Simulation summary

As measured, PtS (P42/mmc) has a volume of 18.36 Å³/atom (diffraction). With PET-OMat-S (machine-learned potential), we obtain for tetragonal PtS an atomic volume of 19 Å³/atom. With DFT (r2SCAN), we obtain for In2GaPSb2 (space group P3m1) an a of 4.381 Å, a lattice constant c of 10.77 Å, a mass per unit volume of 5.320 g cm⁻³ and an avg. NN distance rNN of 2.619 Å. With PET-OMAD-S (machine-learned potential), we obtain for orthorhombic HgCd₂S₃ (space group Cmc2₁, orthorhombic) an atomic volume of 25 Å³/atom. Calculations on rhombohedral BiAlHg₂O₆ (space group R3, rhombohedral) with DFT-PBEsol yield a K0 of 118 GPa.